First-principles data

Formula	Symmetry	Method	Average volume per atom [Å³/atom]	observed
Sn2Ge	R3m, no. 160	DFT (r2SCAN)	30.9	-
YAuF6	Cmme	DFT (r2SCAN)	15.2	-
Ba6AuScHf2Ti2O18	Immm	DFT (r2SCAN)	13.7	-
LaCuSiTe4	I222, no. 23	r²SCAN+rVV10	29.6	-
VRh	Pm-3m, no. 221	r²SCAN+rVV10	13.8	VRh (P4/mmm): volume 13.58 Å³/atom (diffraction)
Cr5Nb2W2O18	P42nm, no. 102	r²SCAN+U	10.7	-
YBiSnO6	P321	r²SCAN+rVV10	13.2	-
SrCrCoPdP3	Cmcm, no. 63	DFT (r2SCAN)	17.1	-
ScBi3As4	Pm, no. 6	r²SCAN+rVV10	25.4	-
Li4V3Mo5N12	P321, no. 150	DFT (r2SCAN)	9.1	-
Mn2NbSn	Fm-3m	DFT (r2SCAN)	16.6	-
HfAlC	P3, no. 143	DFT (r2SCAN)	13.9	-